optB86b-vdW predicts that copper aluminate spinel (remark: doubtful) has a DOS near EF (about ±0.4 eV) of 0.452 states/eV per atom and an electron spin polarization in an energy window around EF of -75.65 %. HSE06 gives a sheet of GeSb2Se2Te2 in Cm (1 layer) a calculated electronic band gap of 0.58 eV. LDA gives FeCo3 (1 1 1) in Pm-3m (4.0 Å film) a net magnetization of 1.88 Bohr magnetons per atom. PBEsol predicts that ordered WGe0.5Si1.5 in Amm2 has an E_form of -0.32 eV per atom. r2SCAN predicts that a neutral nitrogen self-interstitial in VNbN2 in Pmm2 (32-atom cell, from the pure elements) has a defect formation enthalpy ΔHf of 3.20 eV. PBEsol gives FeCoSi4 in R-3m an E_form of -0.48 eV per atom. LDA gives the (001) surface of β-SbO2 in C2/c (3.9 Å film) (remark: doubtful: it includes the strain energy of another functional's geometry) a specific surface energy of 1.16 J/m². r2SCAN gives CdPbSSe (11-20) in R3m (4.0 Å film) a mean distance to the closest neighbouring atom of 2.594 Å, a slab thickness d between the centres of the outermost atoms of 2.199 Å and a shortest nearest-neighbor distance of 2.532 Å. TPSS predicts that the (1 1 0) surface of zinc selenide (ZnSe) (12.0 Å film) has an ionization energy of 5.70 eV. When it is measured, the ionisation energy is 6.82 eV ((110) face). PBE+D3(BJ) gives ordered InSe0.5S0.5 in P3m1 a cell volume per atom of 27.4 A^3/atom. WC predicts that ordered Ta0.5Nb0.5 (1 1 0) in Pm-3m (13.9 Å film) (remark: doubtful: it includes the strain energy of another functional's geometry) has a specific surface energy of 2.41 J/m². MACE-MPA-0+D3(BJ) (machine-learned potential) gives Sn3MgO4 in I4mm an E_form of -1.71 eV per atom. LDA gives tin substituting for antimony (site 1 of 2) in a sheet of GeSb2S2Te2 (25% Sn) a vertical distance between the top and bottom atoms of 10.30 Å, an average distance from the dopant site to its 3 nearest neighbors of 2.687 Å and a change in the in-plane area per atom of -1.881 %. PBE predicts that Na3As-type sodium phosphide (0001) (8.8 Å film) has a specific surface energy of 0.32 J/m². PBE predicts that the (010) surface of Cd3SSeTe in Cm (8.8 Å film) has an EA of 4.21 eV. PBE gives Ge substituting for Bi in LuBiAl2O6 in R3 (1 in 4) a substitution energy of 1.01 eV. PBE+D3 predicts that ordered Cd0.25Zn0.75Se0.25S0.25Te0.5 in Cm has a cell volume per atom of 25.9 A^3/atom. r2SCAN gives Cd substituting for Al (site 1 of 4) in GaAl4As5 in Cm (8.33% Cd) a lattice parameter a of 13.39 Å, a cell parameter along the b axis of 4.018 Å, a c-axis length of 9.867 Å, an average distance from the dopant site to its 4 nearest neighbors of 2.607 Å and a volume change per atom of 1.305 %. CHGNet 0.3.0 (machine-learned potential) gives CuNiO4 in Imma a bulk modulus K of 62 GPa. LDA predicts that the (110) surface of Na2Mg2SbAs in Pmma (4.5 Å film) has an EA of 2.96 eV. PBE gives a neutral lithium self-interstitial in TiLi5P3 in P-1 (36-atom cell) a largest host-atom relaxation distance of 0.150 Å. r2SCAN+SOC predicts that a (010) film of RuWO4 (about 14 Å thick ({110} on the underlying tetragonal axes), with S for the outermost O) (remark: doubtful) has a workfunction of 5.10 eV. r2SCAN gives the neutral indium vacancy (site 1 of 6) in In3As2Sb in P1 (24-atom cell, from the pure elements) a defect formation enthalpy ΔHf of 2.73 eV. LDA predicts that ordered In0.5Ga0.25Al0.25As in Pmm2 has a calculated electronic band gap of 0.28 eV. r2SCAN gives the neutral lead vacancy in CdPbSeTe in R3m (28-atom cell) a calculated largest energy gap near the Fermi level of 0.801 eV and a calculated HOMO-LUMO gap of 0.000 eV. PET-OMat-S+D3(BJ) (machine-learned potential) gives a sheet of Sn3S5Se in R3 (3 layers) a cleaving energy of 0.34 J/m². r2SCAN predicts that phosphorus substituting for sulfur (site 4 of 4) in 8H-zinc sulfide (12.5% P) has a lattice parameter a of 3.785 Å, a c-axis length of 25.23 Å, an average distance from the dopant site to its 4 nearest neighbors of 2.375 Å and a volume change per atom of 0.059 %. PBEsol predicts that MgAg in R-3m (remark: without LO-TO splitting) has an ω_max(Γ) of 232 cm^-1. PBE predicts that Cr3GeN (1 0 0) in P-421m (10.6 Å film) (remark: doubtful: the average over energy may be far from the value at the Fermi level itself, and can even change the other way) has a DOS near EF (about ±0.2 eV) of 0.987 states/eV per atom. LAK predicts that Nb substituting for Ti in Hf3TiN4 in Pm-3m (1 in 4) (remark: doubtful: it includes the strain energy of another functional's geometry) has a substitution energy of 1.36 eV. optB88-vdW gives the (10-10) surface of ruthenium (Ru) (11.6 Å film) a calculated electronic band gap of 0.00 eV. In experiments on bulk Ru (hexagonal, P63/mmc), the band gap is 0 eV (a metal, no gap). PBEsol gives AlInO3 in R-3c a calculated electronic band gap of 1.91 eV.